When SnSi$_{3}$O$_{8}$ [Pmmm] is calculated with MACE-MPA-0 (machine-learned potential), the bulk modulus K is 246 GPa.
When AlB$_{3}$As$_{2}$P$_{2}$ [Pmm2] is calculated with DFT (LDA), the theoretical bandgap is 0.0 eV.
When In3BAl2N6 [Cm] is calculated with DFT-PBE, the cell volume per atom is 12 Å3/atom.
In the lab, Fe2Si (phase not stated) shows a formation enthalpy of -77.9 kJ/mol, or -0.269 eV/atom. When Fe2Si [P63/mmc] is calculated with DFT-PBEsol, the formation energy per atom is -0.3 eV atom⁻¹.
We ran DFT-PBEsol on CdSnSe2 [P4mm] and found that its D(E) averaged from about 0.2 eV below to about 0.2 eV above E$_{F}$ is 0.219 states/eV per atom and its average v$_{F}$ is 4.427 10⁵ m/s.
When Pb$_{3}$ZnTe$_{4}$ [Cmmm] is calculated with PET-MAD-S 1.6 (machine-learned potential) (remark: without LO-TO splitting), the highest-frequency Γ mode without LO–TO splitting is 123 1/cm.
Measurements on unstrained SiC (2H, P63mc) find a band gap of 3.2 eV. When 2H-silicon carbide (biaxially strained by +3% in the (0001) plane, cell otherwise fixed) is calculated with PBE+D3(BJ), the theoretical bandgap is 2.4 eV.
When TaWMoP$_{3}$ [P3m1] (uniaxially strained by +4.5% along [0001]) is calculated with PET-MAD-S 1.6 (machine-learned potential), the cell volume per atom is 15 Å3/atom.
When VMoN$_{2}$ [P4/mmm] (9 GPa) is calculated with DFT-PBEsol (remark: doubtful), the magnetic moment per atom is 0.1 μ_B/atom.
Experiment gives MnNi (Pm-3m) a volume of 13.23 Å³/atom (diffraction). We ran DFT-r2SCAN on CsCl-type MnNi and found that its cell volume per atom is 12 Å3/atom.
We ran DFT-HSE06 on an ultrathin sheet of molybdenum disulfide (biaxial strain ε$_{∥}$ = +0.5%) and found that its E$_{vac}$ − E$_{F}$ is 6.1 eV.
When SrTiO3 (Pm-3m) is measured, the electron mass is 1.5 mₑ (a cyclotron mass, at a low temperature, by quantum oscillations, on electron-doped single crystals). We ran DFT-PBEsol on tausonite (strontium titanate) (2 GPa) and found that its average electron effective mass is 0.53 mₑ.
When an ultrathin sheet of cadmium selenide is calculated with DFT (LDA) (remark: without LO-TO splitting), the highest-frequency Γ mode without LO–TO splitting is 219 1/cm.
When Pb$_{2}$ZnS$_{3}$ [P3m1] is calculated with MACE-MPA-0 (machine-learned potential), the formation energy per atom is -0.5 eV atom⁻¹.
When HfSnS$_{4}$ [I4$_{1}$/a] is calculated with PET-OMat-S (machine-learned potential), the polycrystalline shear modulus in the Voigt-Reuss-Hill approximation is 23.60 GPa, the Hill Young's modulus E$_{H}$ is 64.96 GPa and the ΔE (vs. R-3m phase) is -162.2 meV atom⁻¹.
We ran DFT-PBEsol on CuPt-ordered Ga$_{2}$PAs (remark: doubtful: it includes the strain energy of another functional's geometry) and found that its formation energy per atom is -0.3 eV atom⁻¹.